- Ge3Si (P-1): PBE0@PBE computed widest DOS gap near the Fermi level EF 1.532 eV, computed HOMO-LUMO gap 1.532 eV
- Mg₂HgS₂Se (P3m1): RPBE computed widest DOS gap near the Fermi level EF 0.995 eV, computed HOMO-LUMO gap 0.995 eV
- ordered W₀.₅Mo₀.₅S₂ (P6̄m2), As on the S site (As_S) (next to 3 W), 1-in-16 replacement: DFT-LDA computed widest DOS gap near the Fermi level EF 0.469 eV, computed HOMO-LUMO gap 0.000 eV [experiment: undoped W0.5Mo0.5S2 (alloy, P63/mmc): band gap 1.4 eV (photoluminescence at ambient conditions)]
- ordered SnS₁.₄Se₀.₆ (P3m1): HSE06+D3(BJ) computed widest DOS gap near the Fermi level EF 1.409 eV, computed HOMO-LUMO gap 1.409 eV [experiment: SnS1.4Se0.6 (alloy, P-3m1): band gap 1.65 eV (300 K, optical absorption)]